First-principles data

At the HSE06@PBE level, MoWSe2TeS (P3m1) (2/2 SL) shows a theoretical band gap Eg of 0.65 eV.

At the revPBE+D3(BJ) level, Sn2MgI3Br3 (P31m) (1/1 SL) shows a theoretical band gap Eg of 1.61 eV.

According to GW (G₀W₀@PBE), TiHfLaKO6 (Pm) (1/1 SL) has a theoretical band gap Eg of 4.10 eV.

According to GW (G₀W₀@LDA), WSeS (P-3m1) (2/2 SL) (remark: doubtful) has a theoretical band gap Eg of 1.26 eV. When WSeS (P3m1) is measured, the optical gap is 1.9 eV (film, 1 layer, 0 K, photoluminescence).

According to DFT-PBEsol, BaAgBi intermetallic (P63/mmc) has a theoretical band gap Eg of 0.00 eV.

According to DFT-r2SCAN, Hg2MgZnSe2Te2 (Pmm2) (1 + 1 superlattice) has a theoretical band gap Eg of 0.41 eV.

According to PBE+D3(BJ), a nanosheet of platinum sulfide PtS2 (180°-twisted bilayer, S-on-S stacking) has a theoretical band gap Eg of 1.38 eV.

At the PBE0@PBE level, the yttrium aluminum indium nitride Y4AlInN6 (Pmmn) (2/2 SL) shows a theoretical band gap Eg of 2.75 eV.

At the DFT-PBEsol level, the bismuth antimonide BiSb (P21/m) (4/4 SL) shows a theoretical band gap Eg of 0.00 eV.

At the DFT-PBEsol level, Sn2Ge2SeSTe2 (Pm) (2/2 SL) shows a theoretical band gap Eg of 0.28 eV.

At the HSE06@PBE level, the gallium aluminum indium phosphide Ga2AlInP4 (P222) (3/3 SL) shows a theoretical band gap Eg of 2.09 eV.

At the PBE+rVV10L+U level, a nanosheet of manganese bismuth telluride MnBi2Te4 (180°-twisted bilayer, Te-on-Te stacking) shows a theoretical band gap Eg of 0.71 eV.